Calculated properties

We ran DFT (PBEsol) on AgIn2 in I4/mcm (on the lattice of NiIn2) (remark: doubtful) and found that its density of states N(E) averaged over approximately EF ± 0.2 eV is 0.355 states/eV per atom.
When γ-titanium monohydride in P42/mmc (ε_biax = -2.4% in the (001) plane) is calculated with TPSS (remark: doubtful: the k-mesh, or the interpolation on it, may be too coarse), the density of states N(E) averaged over approximately EF ± 0.2 eV is 0.542 states/eV per atom.
When W in Im-3m is calculated with DFT (PBEsol), the density of states N(E) averaged over approximately EF ± 0.2 eV is 0.460 states/eV per atom, the mean carrier speed at the Fermi energy is 8.230 10⁵ m/s, the polycrystalline shear modulus in the Voigt-Reuss-Hill approximation is 157.9 GPa, the VRH Young's modulus is 407.5 GPa, the C11 is 547.7 GPa and the C12 is 212.5 GPa. Experiment gives W (Im-3m) a shear modulus of 148 GPa (drawn), a Young's modulus of 407 GPa (bcc, 298 K), a C11 of 501 GPa (cubic, single crystal, 293 K) and a C12 of 204.4 GPa (single crystal, 300 K).
When NiAg2LuO4 in C2/m is calculated with DFT (PBE), the density of states N(E) averaged over approximately EF ± 0.2 eV is 0.207 states/eV per atom, the spin polarisation of the electronic states near the Fermi level is 89.42 % and the maximum site-projected spin moment is 0.749 μ_B.
We ran LAK on Pb2Si3C3Sn2 in R3m and found that its density of states N(E) averaged over approximately EF ± 0.2 eV is 0.266 states/eV per atom.
When delta′-niobium(III) nitride ([0001] axis strained uniaxially by +2%) is calculated with DFT-LDA, the density of states N(E) averaged over approximately EF ± 0.2 eV is 0.190 states/eV per atom, the mean carrier speed at the Fermi energy is 4.557 10⁵ m/s, the total energy per atom referenced to zero strain is 7.471 meV/atom and the uniaxial normal stress (compression negative) is 11.95 GPa.
We ran DFT (PBEsol) on 3C-metallic silver ([110] axis strained uniaxially by +3%) and found that its density of states N(E) averaged over approximately EF ± 0.2 eV is 0.265 states/eV per atom, its mean carrier speed at the Fermi energy is 14.13 10⁵ m/s and its uniaxial normal stress (compression negative) is 1.161 GPa.
We ran revPBE on L12 PtNi3 and found that its density of states N(E) averaged over approximately EF ± 0.2 eV is 1.629 states/eV per atom, its spin polarisation of the electronic states near the Fermi level is -75.92 % and its maximum site-projected spin moment is 0.752 μ_B.
We ran DFT-LDA on WSiC2 in P63mc (ε_biax = +3% in the (0001) plane) and found that its density of states N(E) averaged over approximately EF ± 0.2 eV is 0.487 states/eV per atom.
When Ir4ScSr in F-43m (ε_biax = +1.5% in the (001) plane) is calculated with DFT (PBEsol), the density of states N(E) averaged over approximately EF ± 0.2 eV is 0.873 states/eV per atom, the total energy per atom referenced to zero strain is 3.994 meV/atom and the half-trace of the in-plane stress tensor (compression negative) is 2.373 GPa.
We ran SCAN on A15 PtNb3 in Pm-3n (ε_biax = +3% in the (111) plane) and found that its density of states N(E) averaged over approximately EF ± 0.2 eV is 1.145 states/eV per atom.
We ran revPBE on MoRuHfN3 in I4mm and found that its density of states N(E) averaged over approximately EF ± 0.2 eV is 0.755 states/eV per atom.
When ordered Hf0.5Zr0.5N in P4/mmm is calculated with DFT (PBE), the density of states N(E) averaged over approximately EF ± 0.2 eV is 0.311 states/eV per atom, the mean carrier speed at the Fermi energy is 10.13 10⁵ m/s, the polycrystalline shear modulus in the Voigt-Reuss-Hill approximation is 156.7 GPa, the VRH Young's modulus is 391.6 GPa, the C11 is 465.4 GPa and the C12 is 214.3 GPa.
We ran DFT (PBEsol) on Ti3Mo2N5 in I4/mmm and found that its density of states N(E) averaged over approximately EF ± 0.2 eV is 0.512 states/eV per atom.
When AlGaNAs in P3m1 is calculated with DFT (PBE) (remark: doubtful), the density of states N(E) averaged over approximately EF ± 0.2 eV is 0.143 states/eV per atom.
We ran PW91 on BiNa in P4/mmm and found that its density of states N(E) averaged over approximately EF ± 0.2 eV is 0.402 states/eV per atom, its polycrystalline shear modulus in the Voigt-Reuss-Hill approximation is 15.21 GPa, its VRH Young's modulus is 38.95 GPa, its C11 is 73.23 GPa, its C12 is 10.44 GPa and its C13 is 13.77 GPa.
We ran DFT (r2SCAN) on fluorite iridium(IV) oxide in Fm-3m and found that its density of states N(E) averaged over approximately EF ± 0.2 eV is 0.446 states/eV per atom and its mean carrier speed at the Fermi energy is 4.788 10⁵ m/s.
When C54-titanium disilicide (under uniaxial strain of +2.25% in the [010] direction, other dimensions fixed) is calculated with DFT (PBEsol), the density of states N(E) averaged over approximately EF ± 0.2 eV is 0.370 states/eV per atom, the total energy per atom referenced to zero strain is 6.747 meV/atom and the uniaxial normal stress (compression negative) is 6.989 GPa.
When a freestanding sheet of TaFeSe4 is calculated with DFT (PBEsol), the density of states N(E) averaged over approximately EF ± 0.2 eV is 0.292 states/eV per atom.
When AlV in P-6m2 (ε_biax = +3% in the (0001) plane) is calculated with revPBE, the density of states N(E) averaged over approximately EF ± 0.2 eV is 0.761 states/eV per atom, the mean carrier speed at the Fermi energy is 3.416 10⁵ m/s, the total energy per atom referenced to zero strain is 24.48 meV/atom and the half-trace of the in-plane stress tensor (compression negative) is 8.040 GPa.
We ran DFT (PBEsol) on In4N3Sb in Pmm2 (remark: doubtful) and found that its density of states N(E) averaged over approximately EF ± 0.2 eV is 0.160 states/eV per atom.
When SnRu2PbO6 in R3 is calculated with DFT-LDA (remark: doubtful), the density of states N(E) averaged over approximately EF ± 0.2 eV is 0.316 states/eV per atom.
We ran vdW-DF-C09 on VMoO5 in Amm2 (on the lattice of NbMoO5) and found that its density of states N(E) averaged over approximately EF ± 0.2 eV is 0.345 states/eV per atom, its spin polarisation of the electronic states near the Fermi level is 59.91 % and its maximum site-projected spin moment is 0.565 μ_B. When unstrained VMoO5 (P4/n) is measured, the ordered moment is 0.41 μB (for V, 2 K, neutron powder diffraction).
We ran DFT (r2SCAN) on GaBiPbTe4 in I-4m2 (in the PbBiSbTe4 lattice) (remark: doubtful) and found that its density of states N(E) averaged over approximately EF ± 0.2 eV is 0.354 states/eV per atom.
When NbGaS2Se2 in P3m1 is calculated with DFT (PBE), the density of states N(E) averaged over approximately EF ± 0.2 eV is 0.787 states/eV per atom.
We ran DFT (PBE) on NiAs-type titanium monosulphide and found that its density of states N(E) averaged over approximately EF ± 0.2 eV is 0.594 states/eV per atom.
When YRh2Si2 in I4/mmm (at 4 GPa) is calculated with PBEsol+SOC, the density of states N(E) averaged over approximately EF ± 0.2 eV is 0.435 states/eV per atom.
When manganese bismuthide (MnBi) in P63/mmc (ε_biax = -2.25% in the (11-20) plane) is calculated with DFT-LDA, the density of states N(E) averaged over approximately EF ± 0.2 eV is 0.957 states/eV per atom, the mean carrier speed at the Fermi energy is 2.920 10⁵ m/s, the spin polarisation of the electronic states near the Fermi level is -37.77 %, the maximum site-projected spin moment is 2.785 μ_B, the total energy per atom referenced to zero strain is 7.009 meV/atom and the half-trace of the in-plane stress tensor (compression negative) is -2.134 GPa. Experiment gives MnBi (P63/mmc) an ordered moment of 3.9 μB (for Mn, at 5 K, by neutron diffraction, on a single crystal).
We ran DFT-LDA on a freestanding sheet of cupric selenide (CuSe) and found that its density of states N(E) averaged over approximately EF ± 0.2 eV is 0.738 states/eV per atom.
When HfSSe in P-6m2 is calculated with optB88-vdW (remark: doubtful), the density of states N(E) averaged over approximately EF ± 0.2 eV is 0.113 states/eV per atom.
We ran SCAN on rock-salt indium monoarsenide in Fm-3m ([110] axis strained uniaxially by +1.6%) and found that its density of states N(E) averaged over approximately EF ± 0.2 eV is 0.534 states/eV per atom and its mean carrier speed at the Fermi energy is 8.443 10⁵ m/s.
When Na4CaCS in P-6m2 is calculated with DFT (PBE) (remark: doubtful), the density of states N(E) averaged over approximately EF ± 0.2 eV is 0.123 states/eV per atom.